crystal & space group & system & measured & method & remark & result \\
\hline
Cs$_2$Zn$_3$N$_2$Te & P6/mmm, #191 & - & - & PBE & - & density 4.091 g cm⁻³; nearest-neighbor distance averaged over all atoms 2.500 Å; unit-cell edge length a 6.398 Å; c-axis lattice parameter 7.072 Å; mean Te-site bond distance (CN = 6) 3.694 Å \\
Bi5SbSeTe8 & - & sheet, +1.5% uniaxial strain along a shortest lattice vector, other dimensions held & - & PBE0@PBE & - & electron affinity 4.17 eV \\
cadmium chloride CdCl$_2$ & R-3m, #166 & +0.75% biaxial strain parallel to (0001) & - & r2SCAN+D3(BJ) & - & (0001) out-of-plane strain -0.753 % \\
willemite-II Si$_3$N$_4$ & - & uniaxial [001] strain of +1.5% & unstrained Si3N4 (hexagonal): density 3180 kg/m³, or 3.18 g/cm³ & PBE & - & density 3.396 g cm⁻³; nearest-neighbor distance averaged over all atoms 1.757 Å; shortest Si nearest-neighbour distance 1.756 Å; maximum first-shell Si–neighbour separation r$_{max}$ 1.760 Å; average transverse strain -0.513 % \\
SnCuPF & P4/mmm & +3% shear strain between [001] and [100] & - & LAK & - & N(E) within ~0.2 eV of E$_F$ 0.130 states/eV per atom \\
barium cobalt nickel selenide Ba$_2$CoNiSe$_4$ & P4mm, #99 & - & - & SevenNet-l3i5 (machine-learned potential) & without LO-TO splitting & highest Γ-point phonon frequency 227 cm^-1 \\
tantalum niobium oxide Ta$_3$NbO$_{10}$ & Amm2, #38 & -1.2% biaxial strain parallel to (001) & - & PBE & - & theoretical lowest direct band-gap energy E$_{dir}$ 2.955 eV \\
RbKAs$_2$F$_{12}$ & P-1, #2 & - & - & HSE06@PBE & - & theoretical band-gap energy 7.79 eV \\
CsPbCl2Br & P4/mmm & -3% uniaxial strain along [100], other dimensions held & unstrained CsPbCl2Br (alloy, Pnma): band gap 2.88 eV & revPBE & - & theoretical lowest direct band-gap energy E$_{dir}$ 1.548 eV \\
Sr2RuSnO6 & I4/m & -1.2% uniaxial strain along [100] & - & PBE & not the ground state & average volume per atom 13.1 Å^3/atom \\
In$_4$Se$_3$S & P3m1, #156 & - & - & PBE+D3(BJ) & - & m$_e$* 0.08 m_0 \\
wurtzite GaAs & P63mc & - & GaAs (F-43m): volume 22.59 Å³/atom (diffraction) & PBEsol & - & average volume per atom 23.0 Å^3/atom \\
hafnium niobium nitride HfNbN$_2$ & P4/mmm, #123 & - & - & PBEsol & - & N(E) within ~0.2 eV of E$_F$ 0.433 states/eV per atom; mean Fermi speed 8.347 10⁵ m/s \\
SnSiO$_4$ & R-3m, #166 & at 2 GPa & - & r2SCAN+rVV10 & - & m$_e$* 0.58 m_0 \\
magnesium hafnium oxide MgHfO$_3$ & P4mm, #99 & - & - & r2SCAN & doubtful & c-axis lattice parameter 4.383 Å \\
LaBiAl2O6 & I-42m & - & - & revTPSS & doubtful & m$_h$* (harmonic average over directions) 1.296 m_0 \\
Li$_4$GeSiTe$_6$ & Cm, #8 & - & - & PBE & - & average volume per atom 30.8 Å^3/atom \\
MoSTe & R3m & -3% biaxial strain in the (0001) plane & - & PBE+D3(BJ) & - & average volume per atom 19.4 Å^3/atom \\
intermetallic Fe$_3$Co$_2$Ni & P2/m, #10 & -1% biaxial strain parallel to (100) & - & MACE-MPA-0 (machine-learned potential) & - & energy relative to the unstrained structure 2.822 meV atom⁻¹; mean in-plane stress (negative in compression) -3.930 GPa \\
wurtzite AlN & P6$_3$mc, #186 & - & volume 10.43 Å³/atom (diffraction) & PET-OMat-S (machine-learned potential) & - & average volume per atom 10.6 Å^3/atom \\
VFeP$_2$S$_6$ & C2, #5 & +2% biaxial strain parallel to (001) & - & rVV10 & - & maximum local spin moment 3.017 μB; energy relative to the unstrained structure 6.850 meV atom⁻¹; mean in-plane stress (negative in compression) 2.739 GPa \\
strontium magnesium chloride SrMgCl$_4$ & R-3m, #166 & - & - & MS2 & doubtful: it includes the strain energy of another functional's geometry & heat of formation -2.17 eV per atom \\
strontium magnesium sulfide SrMgS$_2$ & R-3m, #166 & - & - & PBEsol & - & unit-cell edge length a 3.950 Å; c-axis lattice parameter 19.31 Å; density 3.362 g cm⁻³; nearest-neighbor distance averaged over all atoms 2.734 Å \\
intermetallic Co$_2$Ag$_2$In$_3$Al$_3$ & Pm, #6 & - & - & PET-OMat-S (machine-learned potential) & without LO-TO splitting & highest Γ-point phonon frequency 334 cm^-1 \\
Hf$_4$CN$_3$ & Cmmm, #65 & +1% biaxial strain parallel to (001) & - & LDA & - & N(E) within ~0.2 eV of E$_F$ 0.276 states/eV per atom \\
strontium hafnium tin oxide Sr$_2$HfSnO$_6$ & Fm-3m, #225 & - & - & HSE06 & - & theoretical lowest direct band-gap energy E$_{dir}$ 5.766 eV \\
barium bismuth tantalum oxide Ba$_2$BiTaO$_6$ & Pmm2, #25 & - & - & PET-OMAD-S (machine-learned potential) & - & average volume per atom 17.4 Å^3/atom \\
Zn$_2$CuGeO$_4$ & R3m, #160 & - & - & r2SCAN & - & N(E) within ~0.2 eV of E$_F$ 0.422 states/eV per atom \\
Fe$_3$TeO$_6$ & R3, #146 & uniaxial [0001] strain of -0.75% & - & PBE & - & N(E) within ~0.2 eV of E$_F$ 0.719 states/eV per atom; spin polarization near E$_F$ -34.83 %; maximum local spin moment 3.657 μB; energy relative to the unstrained structure 0.126 meV atom⁻¹; longitudinal stress in uniaxial tension (+) or compression (−) -0.720 GPa \\
potassium lithium tantalum oxide KLiTa$_2$O$_6$ & Cmmm, #65 & - & - & SevenNet-l3i5 (machine-learned potential) & without LO-TO splitting & highest Γ-point phonon frequency 876 cm^-1 \\
Ba$_2$NiAs$_2$O$_8$ & C2/m, #12 & - & - & r2SCAN & - & magnetic moment per atom 0.15 μB per atom \\
ScGa2Al2N5 & R3m & - & - & LDA & - & m$_h$* (harmonic average over directions) 0.707 m_0 \\